{"compound": "lead yttrium copper sulfide PbYCuS3", "space_group": "Pnma", "method": "HSE06", "calculated minimum direct band gap [eV]": 2.53, "calculated electronic band gap E_g with SOC included [eV]": 2.09}
{"compound": "sodium bismuth oxide NaBiO2", "space_group": "C2/c", "experimental value": "volume = 15.60 Å³/atom (diffraction)", "method": "r2SCAN+rVV10", "average volume per atom [Å³ per atom]": 15.1}
{"compound": "YScAl", "space_group": "P63/mmc", "system": "(11-20) surface", "method": "r2SCAN", "surface energy per unit area [J m⁻²]": 1.18}
{"compound": "Ho5V2O12", "space_group": "C2/m", "method": "r2SCAN+rVV10", "remark": "4f moments left out; the magnetic order is undecided", "maximum local moment m_max [μ_B]": 0.40, "magnetisation μ_0M [T]": 0.05, "energy of the lowest non-ferromagnetic order relative to the ferromagnetic state [meV per magnetic atom]": -3}
{"compound": "strontium copper oxide Sr3Cu2O6", "space_group": "I4/mmm", "method": "r2SCAN", "average volume per atom [Å³ per atom]": 13.3}
{"compound": "NiGe2", "space_group": "Cmce", "system": "interstitial Se", "method": "r2SCAN", "remark": "with one Ge atom pushed out of its site", "excess volume of the cell with one added Se atom over the pristine cell [Å^3]": 37.5}
{"compound": "actinium iridium chloride Ac4Ir2Cl", "space_group": "R-3m", "system": "(0001) surface", "method": "RPBE", "N adsorption energy (RPBE) [eV]": 0.02}
{"compound": "Nb-Mo compound NbMo15", "space_group": "Pm-3m", "system": "no spin", "method": "r2SCAN", "calculated density [g/cc]": 10.09, "E_coh per atom [eV atom⁻¹]": 5.71, "total DOS at the Fermi energy [per eV per atom]": 0.44}
{"compound": "LiCu2Sn", "space_group": "P63/mmc", "method": "r2SCAN", "magnetic moment [Bohr magnetons per atom]": 0.00}
{"compound": "IrPt", "space_group": "R-3m", "system": "(0001) surface", "method": "RPBE", "H adsorption energy (RPBE) [eV]": -0.19, "O adsorption energy (RPBE) [eV]": 1.94, "DFT-RPBE ΔΔE_ads(H − O) [eV]": -2.13}
{"compound": "SrAu2SiSe4", "space_group": "I222", "method": "HSE06", "calculated minimum direct band gap [eV]": 1.75, "calculated electronic band gap E_g with SOC included [eV]": 1.31}
{"compound": "lanthanum lutetium indium oxide LaLu6In5O18", "space_group": "Cm", "method": "r2SCANh", "magnetic moment [Bohr magnetons per atom]": 0.00}
{"compound": "Mg3Rh3Sn", "space_group": "R-3m", "method": "r2SCAN", "average volume per atom [Å³ per atom]": 17.0}
{"compound": "zirconium nitride Zr15N16", "space_group": "P-1", "system": "(1-11) surface", "method": "r2SCAN", "surface energy per unit area [J m⁻²]": 1.51}
{"compound": "BN", "space_group": "P63/mmc", "experimental value": "volume = 9.04 Å³/atom (diffraction)", "method": "r2SCAN+rVV10", "average volume per atom [Å³ per atom]": 9.5}
{"compound": "stannite Cu2ZnGeSe4", "method": "r2SCAN+rVV10", "formation energy from the elements [eV atom⁻¹]": -0.42}